DFT results

Q: What does DFT (PBEsol) give for the (10-10) face of NiZnGa2 (P-3m1, no. 164) (13.3 Å film)?
A: The DOS at the Fermi level is 0.398 states/eV per atom.

Task: estimate the DFT (PBE) result for a (0001) film of In (about 14 Å thick, with Sn for the outermost In).
Answer: mean distance to the closest neighbouring atom 3.327 Å, thickness between the outermost atoms 11.06 Å and minimum distance d_min from a substitution site to any atom in the rest of the slab 3.320 Å

Task: estimate the r²SCANh result for neutral v_O (site 2 of 3) in TiSn3O8 (C222, no. 21) (36-atom cell).
Answer: calculated maximum gap around the Fermi energy 2.857 eV and calculated electronic gap between occupied and empty levels 2.857 eV

Q: What does vdW-DF-cx give for neutral v_S (site 6 of 6) in NbWS3Se (P1, no. 1) (24-atom cell, from the pure elements) (remark: doubtful: it includes the strain energy of another functional's geometry)?
A: The defect formation energy is 3.60 eV.

Task: estimate the PBE0@PBE result for Ba2ZrSnO6 (P4/mmm).
Answer: calculated maximum gap around the Fermi energy 4.685 eV and calculated electronic gap between occupied and empty levels 4.685 eV
When BaZr0.5Sn0.5O3 (alloy, Pm-3m) is measured, the band gap is 4.2 eV (UV-vis diffuse reflectance at room temperature).

Task: estimate the rev-vdW-DF2 result for the (100) face of SnSi2CGe2 (Imm2, no. 44) (7.7 Å film) (remark: doubtful).
Answer: DOS near E_F (about ±0.2 eV) 0.224 states/eV per atom

Q: What does PET-OMat-S (machine-learned potential) give for the (0001) face of corundum vanadium sesquioxide (R-3c, no. 167) (4.7 Å film)?
A: The surface formation energy is 1.31 J/m².

Task: estimate the r2SCAN meta-GGA result for the (0001) face of 2H-silver (14.4 Å film).
Answer: workfunction 4.38 eV
Experimentally, Ag (phase not stated) has a work function of 4.1 eV (adjusted value, contact potential).